| crystal | symmetry | system | theory | bulk modulus [GPa] | expt. |
|---|---|---|---|---|---|
| GeRb₂SeTe | No. 11 | - | PBEsol | 14 | - |
| Ni₅O₁₆V₄Zn | No. 12 | - | PBEsol | 144 | - |
| La2BiSb | P4/mmm | - | PET-OMat-S (machine-learned potential) | 48 | - |
| Au₃HfS₄ | No. 215 | - | PBEsol | 31 | - |
| FeAsS | P21/c | at 4.5 GPa | r2SCAN | 175 | FeAsS (P21/c): bulk modulus 123 GPa (powder, synchrotron X-ray diffraction in a diamond anvil cell to 28.2 GPa) |
| HNaSe | No. 11 | - | PET-OMat-S (machine-learned potential) | 17 | - |
| ordered Nb₂In₀.₅Ga₀.₅ | No. 12 | - | MACE-MPA-0 (machine-learned potential) | 150 | - |
| NPtTi₂ | No. 166 | - | PET-OMat-S (machine-learned potential) | 201 | - |
| HfNb₂O₈Sr | No. 164 | - | PET-OMat-S (machine-learned potential) | 69 | - |
| hR24-B₃W | No. 166 | - | HSE06 | 309 | - |
| B₆FeTi₂ | No. 166 | - | PBEsol | 252 | - |
| CdHg2ZnS4 | R3m | - | PBEsol | 63 | - |
| InNb₂ | No. 139 | - | HSE06 | 144 | - |
| AlAs₃Ga₄P₂ | No. 160 | - | PBEsol | 76 | - |
| AlAu₂InPd₂Ti₂ | No. 115 | - | PET-OMat-S (machine-learned potential) | 133 | - |
| RuTaW₂ | No. 216 | - | PBEsol | 295 | - |